## RuSi2 (space group Fm-3m)
GGA-PBEsol results
volume: 15 Å³/atom

## NbHfN2 (space group P4/mmm)
GGA-PBE results
volume: 11 Å³/atom

## SnGeSi2O8 (space group Pm)
SevenNet-l3i5+D3(BJ) (machine-learned potential) results
remark: without LO-TO splitting
highest zone-center phonon: 895 cm-1

## rock-salt indium(III) antimonide
GGA-PBE results
density of states within about 0.2 eV of the Fermi level: 0.658 states/eV per atom
mean Fermi velocity: 9.756 10⁵ m/s

## rhombohedral LaAlO3 (space group R-3c)
GGA-PBE results
volume: 11 Å³/atom
experiment: volume 10.85 Å³/atom (diffraction)

## MoW2HfN4 (space group P-3m1), +1.5% biaxial strain in the (10-10) plane
MACE-MPA-0 (machine-learned potential) results
energy relative to the unstrained cell: 9.156 meV/atom
mean in-plane stress, positive in tension: 9.198 GPa

## Ga4TeSe3 (space group P3m1), +2.25% uniaxial strain along [11-20]
rVV10 results
mean transverse strain: -0.562 %

## NiAs-type chromium antimonide, spins ferromagnetic
GGA-PBE results
magnetic moment: 1.4 μB/atom

## PtTiS2Se2, 2D sheet
HSE results
ionization potential: 5.7 eV

## half-Heusler PbNiHf
GW (G0W0@PBE) results
theoretical smallest direct gap: 1.839 eV

## Ba3ZrHf2O9 (space group P4/mmm), -1.5% uniaxial strain along [001]
HSE06@PBE results
theoretical band gap: 5.2 eV

## Sn2CdO3 (space group P21/m)
GGA-PBE results
volume: 19 Å³/atom

## NbTaK2O6 (space group P4/mmm)
LAK results
remark: doubtful: it includes the strain energy of another functional's geometry
energy relative to the Amm2 structure: 3.18 meV/atom

## NiLaSi (space group I41md)
GGA-PBEsol results
density of states within about 0.2 eV of the Fermi level: 0.744 states/eV per atom

## ReMoW2Te8 (space group Pm), +1.6% uniaxial strain along [100], other dimensions held
PBE+D3(BJ) results
mean distance to the nearest neighbour: 2.722 Å
shortest distance from W to its first shell of neighbours: 2.709 Å
longest distance from W to its first shell of neighbours: 2.872 Å

## GeSn2C2 (space group Imm2)
rev-vdW-DF2 results
volume: 18 Å³/atom

## VMoNb2O8 (space group Pm), +2% uniaxial strain along [100], other dimensions held
BLYP results
magnetic moment: 0.2 μB/atom

## Pb2CdSrS6 (space group I-42m)
GGA-PBEsol results
density of states within about 0.2 eV of the Fermi level: 0.205 states/eV per atom

## MgKSb (space group P4/nmm)
LDA results
remark: doubtful; without LO-TO splitting
highest zone-center phonon: 302 cm-1

## Al2InGaO6 (space group P-3m1)
HSE results
theoretical smallest direct gap: 4.544 eV

## NaBiF2Br2 (space group P4mm), +2% biaxial strain in the (001) plane, other dimensions held
GGA-PBEsol results
theoretical band gap: 1.5 eV

## NiPt3Zr4Ge4 (space group R3m)
r²SCAN results
density: 9.510 g/cm³
mean distance to the nearest neighbour: 2.607 Å
lattice constant a: 4.313 Å
lattice constant c: 42.25 Å
mean distance from the Zr site to its first shell of neighbours: 2.736 Å

## zinc dichloride (ZnCl2), 2D sheet
WC results
theoretical band gap: 4.6 eV

## BaSrFeBiSe6 (space group F-43m), at 1.5 GPa
GGA-PBE results
lattice constant a: 10.35 Å
density: 5.778 g/cm³
mean distance to the nearest neighbour: 2.695 Å
shortest distance from Bi to its first shell of neighbours: 2.765 Å
longest distance from Bi to its first shell of neighbours: 2.765 Å
change in volume: -3.310 %